Task: estimate the r2SCAN result for rhombohedral Hf<sub>4</sub>CN<sub>3</sub> in R-3m.
Answer: mean atomic volume 11.8 Å3/atom

Q: What does r2SCAN with the coupling to phonons give for rhombohedral Sc<sub>4</sub>Se<sub>3</sub>S in R-3m?
A: The γ (r2SCAN) is 16.08 mJ/(mol K²).

Q: What does r2SCAN give for rhombohedral HgSi<sub>2</sub>O<sub>4</sub> in R-3m?
A: The formation energy from the elements is -2.53 eV/atom.

Q: What does r2SCAN give for cubic LiMgAgIn in F-43m?
A: The magnetic moment is 0.00 μB/atom.

Q: What does r2SCAN give for cubic Li<sub>2</sub>PdAl in F-43m?
A: The theoretical energy gap is 0.00 eV.

Task: estimate the a learned potential, on a structure that the potential relaxed and DFT didn't result for rhombohedral Ba<sub>8</sub>Pt<sub>3</sub> in R-3.
Answer: V<sub>MLIP</sub> (MLIP-relaxed geometry, not DFT-relaxed) 43.61 Å3/atom, energy of formation ΔE<sub>f</sub> from a machine-learned interatomic potential at the geometry optimized with that potential rather than DFT -0.424 eV/atom and MLP-predicted formation energy with respect to competing phases for a structure relaxed by the MLP only, without DFT 56 meV per atom

Task: estimate the r2SCAN+D4, averaged at 300 K result for orthorhombic ScTeI in Pmmn.
Answer: average effective mass of holes 0.42 m0

Task: estimate the r2SCAN result for Mg4HgO5 in R-3m (temperature: 300).
Answer: LTC in the direction of easiest heat flow at 300 K from the phonon Boltzmann equation at the r2SCAN level 18.93 W/m-K, average lattice thermal conductivity κ<sub>L</sub> at 300 K without isotope scattering (Boltzmann transport equation, r2SCAN) 15.87 W/m-K, four-phonon scattering fraction for heat-carrying modes at 300 K from the Boltzmann transport equation with r2SCAN 10 % and phonon mean free path at 50% cumulative lattice thermal conductivity at 300 K (BTE, r2SCAN) 21.6 nm

Task: estimate the PBEsol result for cubic TiRuTe in F-43m.
Answer: electronic part of the relative permittivity (ε<sub>el</sub>) 19.05, frequency of the lowest-lying optic mode at the zone centre 209 cm^-1, highest zone-centre vibrational frequency including the LO shift 301 cm^-1, mean Born effective charge Z* of ruthenium -6.51 e and maximum refractive index n over all polarization directions 4.36

Task: estimate the r2SCAN+rVV10 result for tetragonal Pd<sub>5</sub>ZnSe in P4/mmm.
Answer: formation energy from the elements -0.34 eV/atom

Q: What does optB86b-vdW give for BiTe3 in R-3m?
A: The mean atomic volume is 34.0 Å3/atom.

Experimentally, PbBiO2Cl (Cmcm) has an optical gap of 2.45 eV (at an unstated temperature, by diffuse reflectance, on a powder) and a density of 8.16 g/cm³ (perite).
Q: What does HSE06 give for orthorhombic PbBiO<sub>2</sub>Cl in Cmcm?
A: The theoretical E<sub>g</sub> (direct) is 3.17 eV, the theoretical E<sub>gap</sub> with SO coupling is 2.97 eV, the mass per unit volume is 8.08 g/cm^3 and the decomposition energy ΔE<sub>d</sub> (compound minus competing phases) is -51 meV per atom.

Q: What does r2SCAN give for Sr2BeO3 in C2/m?
A: The theoretical energy gap is 4.48 eV.

Task: estimate the evGW0 from PBE result for monoclinic lithium superoxide in C2/m.
Answer: E<sub>g</sub>^dir (evGW₀) 2.56 eV

Q: What does r2SCAN+rVV10 give for tetragonal Na<sub>4</sub>ZnPCl<sub>3</sub> in P4/nmm?
A: The mean atomic volume is 20.8 Å3/atom.

Q: What does PBEsol, quasi-harmonic to first order give for alpha-Rh<sub>2</sub>As?
A: The orientationally averaged linear TEC α at T = 300 K (GGA-PBEsol) is 7.9 10⁻⁶/K, the average linear thermal expansion coefficient from 300 to 1000 K calculated with PBEsol is 8.4 10⁻⁶/K, the GGA-PBEsol mean Grüneisen coefficient at 300 K is 1.98 and the (∂P/∂T)_V at 300 K from PBEsol is 5.06 MPa/K.